Computed values

| formula | symmetry | lab value | method | incompressibility [GPa] |
|---|---|---|---|---|
| Ge2SbInS5 | P3m1 | - | r2SCAN+rVV10 | 39 |
| Li16Ta2P8O | R-3 | - | MACE-MPA-0 (machine-learned potential) | 48 |
| MgZnO2 | R-3m | - | PBE | 174 |
| cubic ZnSe | - | bulk modulus = 62 GPa (zincblende, ultrasonic) | PBEsol | 66 |
| Ca3PI3 | Pm-3m | - | PBE | 31 |
| ZrHf3Si4 | Cmc21 | - | MACE-MPA-0 (machine-learned potential) | 157 |
| Ca6As2Cl3Br3 | P4mm | - | PET-OMAD-S (machine-learned potential) | 39 |
| Ta3Te4 | P63/m | - | MACE-MPA-0 (machine-learned potential) | 58 |
| rock-salt TaC | - | bulk modulus = 344 GPa (room-temperature experiment of Brown et al. 1966) | revPBE | 321 |
| HfTaSi4 | Pmma | - | SevenNet-0 (machine-learned potential) | 156 |
| Sr2ZrTiO6 | Amm2 | - | MACE-MPA-0 (machine-learned potential) | 123 |
| SnSi3C2Ge2 | Pm | - | PET-OMAD-S (machine-learned potential) | 95 |
| MnFePt3Ni3 | P-4m2 | - | PET-OMat-S (machine-learned potential) | 179 |
| MgCdZn3Se5 | R3m | - | MACE-MPA-0+D3(BJ) (machine-learned potential) | 56 |
| Fe2PtPdNi8 | P2/m | - | PET-OMat-S (machine-learned potential) | 171 |
| TaWNbP3 | Cm | - | PET-OMAD-S (machine-learned potential) | 204 |
| Na2Ag2SeTe | P4mm | - | r2SCAN+D3(BJ) | 40 |
| PbGe2Si7 | R3m | - | GFN1-xTB (tight binding) | 67 |
| Nb2WCrN4 | Amm2 | - | PET-OMat-S (machine-learned potential) | 312 |
| IrPt2PdSi4 | Pm | - | SevenNet-0 (machine-learned potential) | 140 |
| BaEuSi4 | P-3m1 | - | PBE | 56 |
| La2BiFeO6 | P-6m2 | - | MACE-MPA-0 (machine-learned potential) | 121 |
| ScAl2GaO6 | R3 | - | MACE-MPA-0 (machine-learned potential) | 198 |
| Ag2NiSn | Pm | - | MACE-MPA-0 (machine-learned potential) | 79 |